Q: What does PBEsol+DMFT give for NbS2 in P-6m2?
A: The calculated band gap is 0.00 eV.
As measured, NbS2 (2H, P63/mmc) has a band gap of 0 eV (a metal, no gap).

Task: estimate the GGA-PBEsol result for GdFeO3-type BiNiO₃.
Answer: calculated band gap 0.00 eV
Experiment gives BiNiO3 (triclinic distorted perovskite, P-1) a band gap of 1.1 eV (powder, soft X-ray emission and absorption).

Task: estimate the GGA-PBEsol result for Pd₂Pt₆In in Imm2, orthorhombic (under biaxial strain of +1.5% in the (100) plane).
Answer: calculated band gap 0.00 eV

Q: What does r2SCAN meta-GGA give for Hf₂TaS₅Te in P3m1, trigonal (under biaxial strain of -0.8% in the (0001) plane)?
A: The calculated band gap is 0.00 eV.

Task: estimate the DSH result for CrGaB₂O₆ in R3̄, rhombohedral (ferromagnetic alignment).
Answer: calculated band gap 7.38 eV

Task: estimate the r2SCANh result for Pb4ZnSeTe4 in R3m.
Answer: calculated band gap 1.24 eV

Q: What does GGA-PBEsol give for CsKIn₂Pb₂ in P4mm, tetragonal?
A: The calculated band gap is 0.00 eV.

Q: What does LDA (VWN) give for ZrHfCu in P4/nmm?
A: The calculated band gap is 0.00 eV.

Task: estimate the GGA-PBEsol result for LuIn₃C₃ in P6₃/mmc, hexagonal.
Answer: calculated band gap 0.29 eV

Task: estimate the GGA-PBEsol result for zeta′-Au₅Sn (under biaxial strain of -3% in the (0001) plane).
Answer: calculated band gap 0.00 eV
In experiments on unstrained Au5Sn (R32), the band gap is 0 eV (a metal, no gap).

Task: estimate the HSE06 hybrid DFT result for In3Ga5N5As3 in Pmm2.
Answer: calculated band gap 0.00 eV

Q: What does HSE06 hybrid DFT give for Y₂Pt in Pnma, orthorhombic (under biaxial strain of +2% in the (100) plane)?
A: The calculated band gap is 0.00 eV.

Task: estimate the LAK result for Ni₃Sn in P6₃/mmc, hexagonal.
Answer: calculated band gap 0.00 eV
In experiments on it, the band gap is 0 eV (metallic, no gap).

Q: What does HSE06 hybrid DFT give for Ta₃MoN₂ in P3m1, trigonal (under biaxial strain of +3% in the (0001) plane)?
A: The calculated band gap is 0.00 eV.

Q: What does r2SCAN+D3(BJ) give for A7 P in R3̄m, rhombohedral (+0.5% [11̄00] uniaxial strain)?
A: The calculated band gap is 0.00 eV.
When unstrained P (black phosphorus (orthorhombic), Cmce) is measured, the band gap is 0.33 eV (4.4 K, scanning tunneling spectroscopy).

Q: What does r2SCAN+D3(BJ) give for HfSnS₂Te₂ in P3̄m1, trigonal?
A: The calculated band gap is 0.00 eV.